{"compound": "TiSnS4", "space_group": "Imma, No. 74", "system": "at 1 GPa", "method": "GGA-PBE", "mean atomic volume [A^3/atom]": 22.1}
{"compound": "InGaAlSb3", "space_group": "P3m1", "method": "GGA-PBEsol", "mean atomic volume [A^3/atom]": 30.8}
{"compound": "Co4HfZrSi4", "space_group": "C2/m", "system": "+1% uniaxial strain along [100]", "method": "GGA-PBE", "mean atomic volume [A^3/atom]": 13.5}
{"compound": "In4B2N3P3", "space_group": "P3m1, No. 156", "method": "rev-vdW-DF2", "mean atomic volume [A^3/atom]": 16.0}
{"compound": "Ga5AlP5As", "space_group": "Cm", "system": "+1% biaxial strain in the (001) plane", "method": "MACE-MPA-0 (machine-learned potential)", "mean atomic volume [A^3/atom]": 21.5}
{"compound": "Hg4S3Te", "space_group": "I-42m, No. 121", "system": "+2.4% biaxial strain in the (001) plane", "method": "Stillinger-Weber (force field)", "mean atomic volume [A^3/atom]": 27.5}
{"compound": "TiIr2NiSi4", "space_group": "Pm, No. 6", "method": "GGA-PBE", "mean atomic volume [A^3/atom]": 14.2}
{"compound": "Ge3Sc2Se3Te3", "space_group": "C2/m, No. 12", "method": "GGA-PBE", "mean atomic volume [A^3/atom]": 26.3}
{"compound": "Au2Ga", "space_group": "I4/mmm, No. 139", "method": "GGA-PBEsol", "mean atomic volume [A^3/atom]": 16.6, "measured": "Au2Ga (Cmc21): volume = 16.81 Å³/atom (diffraction)"}
{"compound": "InAlO3", "space_group": "R3, No. 146", "system": "+2.25% biaxial strain in the (0001) plane", "method": "MACE-MPA-0 (machine-learned potential)", "mean atomic volume [A^3/atom]": 11.5}
{"compound": "27R-silicon carbide", "system": "+1.6% uniaxial strain along [11-20]", "method": "GGA-PBEsol", "mean atomic volume [A^3/atom]": 10.4, "measured": "unstrained SiC (27-layer polytype, R3m): volume = 10.34 Å³/atom (diffraction)"}
{"compound": "VNbO4", "space_group": "Cmmm, No. 65", "system": "spins ferromagnetic", "method": "GGA-PBEsol", "mean atomic volume [A^3/atom]": 10.8}
{"compound": "BaSnP2O8", "space_group": "C2/m", "system": "-1.5% uniaxial strain along [010]", "method": "GGA-PBE", "mean atomic volume [A^3/atom]": 14.7, "measured": "unstrained BaSnP2O8 (C2/m): volume = 14.13 Å³/atom (293 K, diffraction)"}
{"compound": "TiCrCSi", "space_group": "R3m, No. 160", "system": "at 6 GPa", "method": "GGA-PBE", "mean atomic volume [A^3/atom]": 11.6}
{"compound": "Ba2LaNbO6", "space_group": "C2/m", "method": "GGA-PBE", "mean atomic volume [A^3/atom]": 16.5, "measured": "volume = 15.61 Å³/atom (300 K, diffraction)"}
{"compound": "In4GaP5", "space_group": "Imm2, No. 44", "method": "r2SCAN meta-GGA", "mean atomic volume [A^3/atom]": 24.6}
{"compound": "Sr2CaMoO6", "space_group": "Fm-3m, No. 225", "system": "at 8 GPa", "method": "CHGNet 0.3.0 (machine-learned potential)", "mean atomic volume [A^3/atom]": 13.7, "measured": "Sr2CaMoO6 (P21/c) at ambient pressure: volume = 13.79 Å³/atom (diffraction)"}
{"compound": "Mn2ZrSnO6", "space_group": "R3, No. 146", "method": "LDA+U", "mean atomic volume [A^3/atom]": 11.8}
{"compound": "titanium monosulfide (TiS)", "space_group": "P4/nmm, No. 129", "method": "PET-OMat-S (machine-learned potential)", "remark": "doubtful: it relaxed to a cell whose proportions differ from the given one's by over 8%", "mean atomic volume [A^3/atom]": 16.0, "measured": "TiS (R-3m): volume = 14.86 Å³/atom (diffraction)"}
{"compound": "Sn2SbCl", "space_group": "P-6m2", "method": "PET-OMAD-S (machine-learned potential)", "mean atomic volume [A^3/atom]": 29.4}
{"compound": "MoAl2", "space_group": "I41/amd", "system": "at 4 GPa", "method": "MACE-MPA-0 (machine-learned potential)", "mean atomic volume [A^3/atom]": 14.7}
{"compound": "Ga2AlN3", "space_group": "R3", "method": "r2SCAN meta-GGA", "mean atomic volume [A^3/atom]": 11.1}
{"compound": "PbFBr", "space_group": "P4/nmm", "method": "GGA-PBEsol", "mean atomic volume [A^3/atom]": 21.6, "measured": "volume = 22.10 Å³/atom (diffraction)"}
{"compound": "chalcopyrite AgGaSe2", "space_group": "I-42d", "method": "PET-OMat-S (machine-learned potential)", "mean atomic volume [A^3/atom]": 25.8, "measured": "volume = 24.26 Å³/atom (diffraction)"}
{"compound": "Al8NAs4Sb3", "space_group": "P3m1", "method": "GGA-PBEsol", "mean atomic volume [A^3/atom]": 23.5}
{"compound": "Pb2SbI", "space_group": "P3m1, No. 156", "method": "SCAN", "mean atomic volume [A^3/atom]": 40.1}
{"compound": "cubic potassium cadmium fluoride", "space_group": "Pm-3m, No. 221", "method": "MACE-MPA-0 (machine-learned potential)", "mean atomic volume [A^3/atom]": 18.0, "measured": "KCdF3 (Pnma): volume = 16.13 Å³/atom (diffraction)"}
{"compound": "omega-tantalum", "method": "GGA-PBE", "mean atomic volume [A^3/atom]": 18.6, "measured": "Ta (P-421m): volume = 18.44 Å³/atom (295 K, diffraction)"}
{"compound": "La7Pd3", "space_group": "P63mc, No. 186", "method": "GGA-PBE", "mean atomic volume [A^3/atom]": 30.9}
{"compound": "Nb3WO8", "space_group": "Cmmm", "system": "at 3 GPa", "method": "GGA-PBEsol", "mean atomic volume [A^3/atom]": 11.4}
{"compound": "Pb3HfNb2O9", "space_group": "Cmmm, No. 65", "system": "+1% biaxial strain in the (001) plane", "method": "WC", "mean atomic volume [A^3/atom]": 13.7}
{"compound": "Mg3PAs", "space_group": "Cmme, No. 67", "system": "-2.4% uniaxial strain along [001]", "method": "GGA-PBEsol", "mean atomic volume [A^3/atom]": 22.1}